Computed values

rVV10 run on YAlHfN₂ (C2/m) finished: compression modulus = 136 GPa
rVV10 run on Al₂Cl₂I₃Br (P1) finished: compression modulus = 18 GPa
PET-OMAD-S (machine-learned potential) run on InGaB₂N₄ (I4̄2m) finished: compression modulus = 232 GPa
PET-OMAD-S+D3(BJ) (machine-learned potential) run on Sr₆SSe₃Te₂ (C2/m) finished: compression modulus = 42 GPa
PBEsol run on Ti₃AgN₂ (P6₃/mmc) finished: compression modulus = 182 GPa
PBEsol run on Hf₂V₃Pt (R3̄m) finished: compression modulus = 192 GPa
PET-OMAD-S (machine-learned potential) run on magnesium metagermanate (C2/m) finished: compression modulus = 124 GPa; vs measured: MgGeO3 (ilmenite, R-3): bulk modulus = 187 GPa
PET-OMAD-S (machine-learned potential) run on W₂Al₂S₃O₅ (P1) finished: compression modulus = 151 GPa
PET-OMat-S (machine-learned potential) run on Zr₂Nb₂SnGe (Cmcm) finished: compression modulus = 131 GPa
PBEsol run on MgSc₂O (R3̄m) finished: compression modulus = 80 GPa
PET-OMat-S+D3(BJ) (machine-learned potential) run on BeCd2Se3 (P3m1) finished: compression modulus = 55 GPa
HSE06 run on Ba₂PdH₄ (I4/mmm) finished: compression modulus = 31 GPa
HSE06 run on MgRh₂In (P4/mmm) finished: compression modulus = 154 GPa
MACE-MPA-0 (machine-learned potential) run on BaK₂HfSe₃S (P1) finished: compression modulus = 20 GPa
rVV10 run on Eu2CuZn (R3m) finished: compression modulus = 25 GPa
MACE-MPA-0 (machine-learned potential) run on Ti₃In₅ (Pmmm) finished: compression modulus = 83 GPa